## SnPbInI7 (Cm)
DFT (LDA) results
remark: doubtful
hole effective mass (harmonic mean over directions): 0.515 m_0

## beta-molybdenum digermanide (I4/mmm), under uniaxial strain of +1.6% in the [001] direction
DFT (r2SCAN) results
average volume per atom: 15.2 A^3/atom
measured: unstrained MoGe2 (Pnma): volume = 15.65 Å³/atom (diffraction)

## Li2CdCl2Br2 (Cmmm)
PBEsol+D3(BJ) results
remark: doubtful
hole effective mass (harmonic mean over directions): 0.631 m_0

## Rb2KInI4 (P2/m)
DFT (r2SCAN) results
remark: doubtful
hole effective mass (harmonic mean over directions): 1.598 m_0